{"formula": "C14H8Ag2N8", "sg": "P-1, no. 2", "xc": "r²SCAN and r²SCAN+rVV10", "electronic permittivity": 3.47, "ionic permittivity": 1.86, "refractive index": 1.86, "birefringence": 0.601, "reflectance below the gap": 0.091, "electronic polarisability [Å³ per formula unit]": 37.3}
{"formula": "Cu2 Mg1 Si1 Te4", "sg": "I-42m, no. 121", "xc": "r²SCAN and r²SCAN+rVV10", "electronic permittivity": 9.25, "ionic permittivity": 1.46, "refractive index": 3.04, "birefringence": 0.175, "reflectance below the gap": 0.255, "electronic polarisability [Å³ per formula unit]": 38.4}
{"formula": "Au2 S4 Sr1", "sg": "I4_1/a, no. 88", "xc": "r2SCAN", "electronic permittivity": 8.69, "ionic permittivity": 2.32, "refractive index": 2.95, "birefringence": 0.653, "reflectance below the gap": 0.243, "electronic polarisability [Å³ per formula unit]": 27.3}
{"formula": "cinnabar (HgS)", "sg": "P3_221, no. 154", "observed": "electronic permittivity = 6.9 (in the basal plane, optical measurement below the gap), refractive index = 2.854 (cinnabar, at 589 nm), size of the birefringence = 0.351 (cinnabar, single crystal, at 589 nm)", "xc": "HSE06", "electronic permittivity": 7.06, "refractive index": 2.66, "birefringence": 0.272, "reflectance below the gap": 0.205, "electronic polarisability [Å³ per formula unit]": 7.61}
{"formula": "F6 Ho1 Na1 Rb2", "sg": "I4/m, no. 87", "xc": "r2SCAN", "electronic permittivity": 2.06, "ionic permittivity": 6.68, "refractive index": 1.44, "birefringence": 0.002, "reflectance below the gap": 0.032, "electronic polarisability [Å³ per formula unit]": 10.6}
{"formula": "CuNbO3", "sg": "P21/c", "xc": "r2SCAN", "electronic permittivity": 8.77, "ionic permittivity": 37.2, "refractive index": 2.96, "birefringence": 0.256, "reflectance below the gap": 0.245, "electronic polarisability [Å³ per formula unit]": 9.52}
{"formula": "Ge1 S1", "sg": "P2_12_12_1, no. 19", "observed": "Ge1 S1 (Pnma): electronic permittivity = 14.8 (along c), refractive index = 3.267 (at 589 nm)", "xc": "HSE06", "electronic permittivity": 8.59, "refractive index": 2.93, "birefringence": 0.060, "reflectance below the gap": 0.241, "electronic polarisability [Å³ per formula unit]": 7.93}
{"formula": "Ge3 Sn1 Te4", "sg": "Pmn2_1, no. 31", "xc": "r²SCAN and r²SCAN+rVV10", "remark": "has imaginary modes", "electronic permittivity": 41.5, "refractive index": 6.44, "birefringence": 1.709, "reflectance below the gap": 0.535, "electronic polarisability [Å³ per formula unit]": 50.7, "highest polar longitudinal frequency [cm-1]": 157}
{"formula": "usovite-type Ba2CaCuFe2F14", "xc": "r²SCAN+U and HSE06", "electronic permittivity": 2.40, "ionic permittivity": 7.24, "refractive index": 1.55, "birefringence": 0.007, "reflectance below the gap": 0.046, "electronic polarisability [Å³ per formula unit]": 20.8}
{"formula": "Ba1 O7 Te3", "sg": "P2_1/c, no. 14", "xc": "r2SCAN", "electronic permittivity": 4.09, "ionic permittivity": 15.8, "refractive index": 2.02, "birefringence": 0.191, "reflectance below the gap": 0.114, "electronic polarisability [Å³ per formula unit]": 22.2}
{"formula": "CaAu2GeSe2S2", "sg": "C2", "xc": "r²SCAN and r²SCAN+rVV10", "electronic permittivity": 6.69, "ionic permittivity": 7.73, "refractive index": 2.59, "birefringence": 0.310, "reflectance below the gap": 0.196, "electronic polarisability [Å³ per formula unit]": 30.6}
{"formula": "InBF4", "sg": "Pmn21", "xc": "r2SCAN", "remark": "has imaginary modes", "electronic permittivity": 2.36, "refractive index": 1.54, "birefringence": 0.012, "reflectance below the gap": 0.045, "electronic polarisability [Å³ per formula unit]": 7.57, "highest polar longitudinal frequency [cm-1]": 1123}
{"formula": "Cu2 S1 Se2 Zr1", "sg": "C2/m, no. 12", "xc": "r2SCAN", "electronic permittivity": 9.97, "ionic permittivity": 4.94, "refractive index": 3.16, "birefringence": 0.488, "reflectance below the gap": 0.269, "electronic polarisability [Å³ per formula unit]": 22.0}
{"formula": "cubic Sc2O3", "observed": "electronic permittivity = 4 (from n squared), refractive index = 1.91", "xc": "r2SCAN", "electronic permittivity": 4.26, "ionic permittivity": 11.4, "refractive index": 2.06, "birefringence": 0.000, "reflectance below the gap": 0.121, "electronic polarisability [Å³ per formula unit]": 7.39}
{"formula": "BiAsS3", "sg": "Pnma", "xc": "r²SCAN and r²SCAN+rVV10", "electronic permittivity": 12.7, "ionic permittivity": 82.8, "refractive index": 3.56, "birefringence": 0.791, "reflectance below the gap": 0.316, "electronic polarisability [Å³ per formula unit]": 22.3}
{"formula": "Ag1 La1 Se4 Sr2", "sg": "P2/m, no. 10", "xc": "HSE06", "electronic permittivity": 5.74, "refractive index": 2.40, "birefringence": 0.043, "reflectance below the gap": 0.169, "electronic polarisability [Å³ per formula unit]": 33.2}
{"formula": "LiB6C", "sg": "Amm2", "xc": "r2SCAN", "electronic permittivity": 7.10, "ionic permittivity": 1.35, "refractive index": 2.66, "birefringence": 0.469, "reflectance below the gap": 0.206, "electronic polarisability [Å³ per formula unit]": 9.51}
{"formula": "Co1 La2 Ni1 O6", "sg": "R-3, no. 148", "xc": "r²SCAN+U and HSE06", "electronic permittivity": 8.01, "ionic permittivity": 16.6, "refractive index": 2.83, "birefringence": 0.020, "reflectance below the gap": 0.228, "electronic polarisability [Å³ per formula unit]": 19.2}
{"formula": "Ba1 Mg1 O7 Te2", "sg": "Ama2, no. 40", "xc": "HSE06", "electronic permittivity": 3.60, "refractive index": 1.90, "birefringence": 0.179, "reflectance below the gap": 0.096, "electronic polarisability [Å³ per formula unit]": 17.3}
{"formula": "Ca2 O8 V3", "sg": "C2/m, no. 12", "xc": "HSE06", "electronic permittivity": 4.33, "refractive index": 2.08, "birefringence": 0.389, "reflectance below the gap": 0.123, "electronic polarisability [Å³ per formula unit]": 19.7}
{"formula": "Mn1 S4 Sb2", "sg": "C2/m, no. 12", "xc": "r²SCAN+rVV10 and HSE06", "electronic permittivity": 7.41, "ionic permittivity": 15.4, "refractive index": 2.72, "birefringence": 0.594, "reflectance below the gap": 0.214, "electronic polarisability [Å³ per formula unit]": 28.8}
{"formula": "K1 Si1", "sg": "I4_1/acd, no. 142", "xc": "r2SCAN", "electronic permittivity": 6.15, "ionic permittivity": 4.22, "refractive index": 2.48, "birefringence": 0.009, "reflectance below the gap": 0.181, "electronic polarisability [Å³ per formula unit]": 9.09}
{"formula": "In2 S4 Sr1", "sg": "Cccm, no. 66", "xc": "HSE06", "electronic permittivity": 5.06, "refractive index": 2.25, "birefringence": 0.281, "reflectance below the gap": 0.148, "electronic polarisability [Å³ per formula unit]": 24.7}
{"formula": "F5 O1 Sn2", "sg": "C2/m, no. 12", "xc": "r2SCAN", "electronic permittivity": 2.88, "ionic permittivity": 10.7, "refractive index": 1.70, "birefringence": 0.075, "reflectance below the gap": 0.067, "electronic polarisability [Å³ per formula unit]": 10.5}
{"formula": "Ge1 Mg1 O8 P2", "sg": "C2/m, no. 12", "xc": "r2SCAN", "electronic permittivity": 2.91, "ionic permittivity": 5.55, "refractive index": 1.70, "birefringence": 0.038, "reflectance below the gap": 0.068, "electronic polarisability [Å³ per formula unit]": 11.6}
{"formula": "Bi1 O4 Ta1", "sg": "I4_1/a, no. 88", "xc": "r2SCAN", "electronic permittivity": 5.46, "ionic permittivity": 32.5, "refractive index": 2.34, "birefringence": 0.095, "reflectance below the gap": 0.160, "electronic polarisability [Å³ per formula unit]": 11.4}
{"formula": "F9 O3 V4", "sg": "P1, no. 1", "xc": "HSE06", "electronic permittivity": 3.17, "refractive index": 1.78, "birefringence": 0.319, "reflectance below the gap": 0.079, "electronic polarisability [Å³ per formula unit]": 20.2}
{"formula": "SrFeP2O7", "sg": "P21/c", "xc": "HSE06", "electronic permittivity": 2.72, "refractive index": 1.65, "birefringence": 0.009, "reflectance below the gap": 0.060, "electronic polarisability [Å³ per formula unit]": 12.3}
{"formula": "Cu1 H2 O6 Se2", "sg": "P2_1/c, no. 14", "xc": "r²SCAN and HSE06", "electronic permittivity": 3.07, "ionic permittivity": 2.54, "refractive index": 1.75, "birefringence": 0.164, "reflectance below the gap": 0.075, "electronic polarisability [Å³ per formula unit]": 13.5}
{"formula": "Al2 O6 V1 Zn1", "sg": "C2/c, no. 15", "xc": "r²SCAN+U and HSE06", "electronic permittivity": 3.61, "ionic permittivity": 14.5, "refractive index": 1.90, "birefringence": 0.124, "reflectance below the gap": 0.096, "electronic polarisability [Å³ per formula unit]": 12.1}
{"formula": "As1 Co3 O8", "sg": "C2/m, no. 12", "xc": "HSE06", "electronic permittivity": 6.09, "refractive index": 2.47, "birefringence": 0.525, "reflectance below the gap": 0.179, "electronic polarisability [Å³ per formula unit]": 18.6}
{"formula": "Cu3 Nb1 S1 Te3", "sg": "R3m, no. 160", "xc": "HSE06", "electronic permittivity": 7.79, "refractive index": 2.79, "birefringence": 0.175, "reflectance below the gap": 0.223, "electronic polarisability [Å³ per formula unit]": 32.3}